| compound | space group | system | method | remark | result | experimental value |
|---|---|---|---|---|---|---|
| RuPt | R-3m | - | DFT-r2SCAN | without LO-TO splitting | highest Γ-point phonon frequency 210 cm^-1 | - |
| Sb6STe8 | - | sheet | TPSS | - | IP 4.9 eV | - |
| indium antimonide-I | - | -2% [001] uniaxial strain | PET-OMat-S (machine-learned potential) | without LO-TO splitting | highest Γ-point phonon frequency 162 cm^-1 | unstrained InSb (zincblende, F-43m): highest zone-centre phonon 179.6 cm⁻¹ (300 K, polarized micro-Raman) |
| CsPt2Se3 | No. 166 | - | LAK | - | directionally averaged hole effective mass (harmonic mean) 1.189 m0 | - |
| Ge2Pt5RuSi | No. 6 | +2% biaxial strain in (100), no Poisson relaxation | DFT-PBEsol | - | mean density of states in a window of roughly ±0.2 eV centred on E_F 0.522 states/eV per atom | - |
| BiSbSe3 | - | 2D form | HSE06@PBE | - | calculated band gap 1.0 eV | - |
| AlIn4P5 | No. 44 | - | PET-OMat-S (machine-learned potential) | - | volume 25 Å³/atom | - |
| W3ZrS4Se4 | P3m1 | - | DFT (LDA) | - | mean density of states in a window of roughly ±0.4 eV centred on E_F 0.205 states/eV per atom | - |
| Ba2O7Ta2 | No. 227 | at the lattice parameters of Sr2Ta2O7 | DFT-PBE | - | calculated band gap 1.1 eV | - |
| GaSbTe3 | C2/m | - | PBE+D3(BJ) | - | mean bond length between the Ga site and its 5 nearest neighbours 2.886 Å | - |
| PbSSeSn | No. 160 | - | DFT-PBE | - | heat of formation -0.5 eV/atom | - |
| CuTi | No. 156 | - | EAM (force field) | without LO-TO splitting | highest Γ-point phonon frequency 285 cm^-1 | - |
| In3N6Sc2Y | No. 44 | - | DFT-r2SCAN | - | m_e* 0.32 m0 | - |
| HfCl4 (hafnium tetrachloride) | No. 13 | +0.5% [001] uniaxial strain | PBE+D3(BJ) | - | unit cell dimension a 6.296 Å; lattice parameter b 7.322 Å; c lattice constant 6.207 Å; mass density 3.933 g/cm^3; mean nearest-neighbour distance 2.385 Å; smallest first-neighbour distance of chlorine 2.317 Å | HfCl4 (P2/c): a = 6.327, b = 7.377, c = 6.2 Å (diffraction, on the paper's own axes); unstrained HfCl4 (P2/c): density 3.9 g/cm³ |
| CaMg2Bi2 | P-3m1 | +0.5% uniaxial strain along [1-100] | r2SCAN0 | - | calculated band gap 2.0 eV | - |
| InO3Sc | No. 194 | -3% equibiaxial strain in (10-10) | CHGNet 0.3.0 (machine-learned potential) | - | E_strain 13.77 meV per atom; mean biaxial stress (tension positive) -5.820 GPa | - |